Computed values

Measurements on unstrained MgCO3 (R-3c) find a volume of 9.30 Å³/atom (diffraction). PET-OMat-S (machine-learned potential) predicts that magnesite (MgCO₃) (-0.75% biaxial strain in the (0001) plane) has a volume of 9.5 Å³ per atom.

DFT (r2SCAN) predicts that Bi2ScAlO6 in R3 (-0.75% biaxial strain in the (0001) plane) has a strain energy of 1.470 meV atom⁻¹ and an average in-plane stress (tensile positive) of -2.560 GPa.

DFT-PBEsol predicts that Li₂CdSiSe₂STe in Cm has an incompressibility of 38 GPa.

DFT (r2SCAN) predicts that ordered CsYMg₀.₅Zn₀.₅Se₃ in Amm2 has a static εr of 10.6.

BEEF-vdW gives YTiIr₂Al in I4̄m2 a density of states N(E) averaged over approximately EF ± 0.2 eV of 0.755 states/eV per atom.

HISS predicts that Pd₅Al in C2/m has a calculated band-gap energy of 0.00 eV.

PET-OMat-S (machine-learned potential) gives Cd₂MgS₂Te in P3m1 a lowest zone-center optical phonon frequency (negative if imaginary) of 33.74 1/cm, an isotropic average of the lattice thermal conductivity tensor at 300 K of 4.615 W/mK, a lattice thermal conductivity perpendicular to the c axis at 300 K of 5.540 W/mK, a c-axis phonon thermal conductivity κph at T = 300 K of 2.764 W/mK and a direction-averaged lattice contribution to the thermal conductivity at 300 K with every element isotopically pure of 4.732 W/mK.

DFT-PBEsol gives W3Rh2Pt in P4/mmm an incompressibility of 325 GPa.

N12 gives Sc₂SbAsSe₆ in Pm (remark: doubtful: it includes the strain energy of another functional's geometry) a mixing energy relative to ScAsSe₃ and ScSbSe₃ in the P21/m structure of 4.703 meV atom⁻¹.

DFT-PBEsol gives CaAuZn₂ in R3m an incompressibility of 52 GPa.

mBJ predicts that Al4C2SSe in I-4 has a me* of 0.35 m_e.

hybrid DFT (HSE06) predicts that CuSiSbS in R3m has a calculated minimum direct band gap of 1.693 eV.

DFT-PBEsol predicts that NbTi₅C₆ in P3̄m1 has a lowest zone-center optical phonon frequency (negative if imaginary) of 111.2 1/cm.

PET-OMat-S (machine-learned potential) gives RhNiSb in P4/nmm (remark: without LO-TO splitting) an ω_max(Γ) of 248 1/cm.

r²SCAN+D3(BJ) gives Cs6OS2 in P-3m1 a lowest zone-center optical phonon frequency (negative if imaginary) of -29.23 1/cm, a mean clamped-ion dielectric constant of 3.879, a direction-averaged n(0) of 1.970 and a signed birefringence (nε − nω) of 0.014.

DFT (r2SCAN) gives ordered Cd₀.₆Zn₀.₄Se₀.₄Te₀.₆ in R3m a crystallographic density Dx of 5.580 g/cm^3, a nearest-neighbor distance averaged over all atoms of 2.664 angstrom, a lattice parameter a of 4.383 angstrom, a lattice parameter c of 54.12 angstrom and an average distance from the Zn site to its 4 nearest neighbors of 2.641 angstrom.

hybrid DFT (HSE06) predicts that InGaS2Se in Cm (+2.25% biaxial strain in the (001) plane, other dimensions held) has a calculated minimum direct band gap of 1.458 eV, a strain energy of 5.748 meV atom⁻¹ and an average in-plane stress (tensile positive) of 1.517 GPa.

DFT-PBEsol predicts that CaGe₂Si₂ in P6₃/mmc has an incompressibility of 58 GPa.

Experimentally, ZnS (P63mc) has a band gap of 3.85 eV (4H). GLLB-SC gives 4H-ZnS a calculated band-gap energy of 3.69 eV.

rVV10 gives Sn2Mo2SSe7 in P3m1 a ΔEf of -0.25 eV per atom.

PET-OMAD-S (machine-learned potential) gives Ca₂BiI in R3̄m an incompressibility of 25 GPa.

DFT-PBEsol predicts that CaMoSe₄ in I4₁/a (remark: without LO-TO splitting) has an ω_max(Γ) of 336 1/cm.

DFT-PBEsol gives NiAuCu₂ in R3m a density of states N(E) averaged over approximately EF ± 0.2 eV of 0.582 states/eV per atom, an average electron speed at the Fermi level of 5.032 10⁵ m/s, a spin polarization near EF of -18.42 % and a largest atomic spin magnetic moment of 0.203 μB.

hybrid DFT (HSE06) gives Li₁₀N₃Br in P6̄m2 a volume of 12.8 Å³ per atom.

DFT-PBEsol predicts that AgCuCdSiSe₄ in I4̄ (+2.4% uniaxial strain along [110]) has a volume of 23.5 Å³ per atom.

PET-OMat-S (machine-learned potential) gives Na₂MgCl₄ in Cmmm a ΔEf of -2.00 eV per atom.

DFT-PBEsol gives GaCoF₆ in R3̄ a ΔEf of -2.14 eV per atom.

CHGNet 0.3.0 (machine-learned potential) predicts that YPd₂Cd in P6₃/mmc (at 9 GPa) has a lowest zone-center optical phonon frequency (negative if imaginary) of 44.48 1/cm.

r²SCAN-L gives Sr₂Ir₂GaGe in P4mm a ΔEf of -0.61 eV per atom.

BEEF-vdW gives Pb₄AtI₇ in Cm a mixing energy relative to PbAt₂ and PbI₂ in the P63mc structure of 0.161 meV atom⁻¹.

vdW-DF3-opt2 predicts that MgY₃O in Pm3̄m (remark: without LO-TO splitting) has an ω_max(Γ) of 369 1/cm.

Experiment gives unstrained V2O5 (Pmmn) an electronic permittivity of 4 and a refractive index of 2.42. DFT (r2SCAN) gives alpha-V2O5 in Pmmn (+1% biaxial strain in the (001) plane) a lowest zone-center optical phonon frequency (negative if imaginary) of 66.08 1/cm, a mean clamped-ion dielectric constant of 5.153 and a direction-averaged n(0) of 2.270.